| crystal | space group | system | functional | remark | result | experimental value |
|---|---|---|---|---|---|---|
| hcp nickel | P6_3/mmc, no. 194 | - | BEEF-vdW | - | volume 11.1 Å³/atom | Ni (Fm-3m): volume = 10.94 Å³/atom (diffraction) |
| ScPt2Sn | I4/mmm, no. 139 | - | HSE06 | - | calculated energy gap 0.00 eV | - |
| SnB2TiS6 | R-3, no. 148 | -0.5% biaxial strain in the (0001) plane | PBEsol | - | volume 19.5 Å³/atom | - |
| LaLuH4 | P4/nmm, no. 129 | 2 + 2 superlattice | PBEsol | - | intrinsic resistivity at 300 K 17.4 μΩ cm | - |
| In4Al3As2P5 | R3m, no. 160 | - | r2SCAN | - | hole eff. mass (directional harmonic avg.) 0.254 m_e | - |
| Ca2SCl2 | P-3m1 | - | PET-OMAD-S+D3(BJ) (machine-learned potential) | - | wavenumber of the lowest-lying optical phonon at the Brillouin zone centre (negative if imaginary) 98.43 cm⁻¹; average lattice thermal conductivity at 300 K 5.264 W m⁻¹ K⁻¹; basal-plane (⊥ c) lattice thermal conductivity at T = 300 K 6.983 W m⁻¹ K⁻¹; c-axis κ_lat at 300 K 1.827 W m⁻¹ K⁻¹; average κ_L at 300 K (isotopically pure) 5.377 W m⁻¹ K⁻¹ | - |
| CaYPt2 | P4/mmm, no. 123 | +0.75% uniaxial strain along [001] | r2SCAN | without LO-TO splitting | highest optical phonon frequency at Γ 230 cm⁻¹ | - |
| Zn2SnGeN4 | I-4 | - | PBEsol | - | calculated energy gap 0.76 eV | - |
| Sn2SiGeO8 | I-4m2 | - | HISS | - | calculated energy gap 5.17 eV | - |
| Lu2CrO6 | I-42m, no. 121 | - | AM05 | - | calculated energy gap 2.17 eV | - |
| Hf2Mn3Ga | R-3m, no. 166 | +1% biaxial strain in the (0001) plane | mBEEF | - | density of states N(E) averaged over approximately E_F ± 0.2 eV 0.841 states/eV per atom; E_strained − E_unstrained 3.184 meV/atom; ⟨σ_∥⟩ (tension positive) 4.082 GPa | - |
| Sc4SSe5 | C2/m, no. 12 | - | PET-MAD-S 1.6 (machine-learned potential) | - | volume 23.7 Å³/atom | - |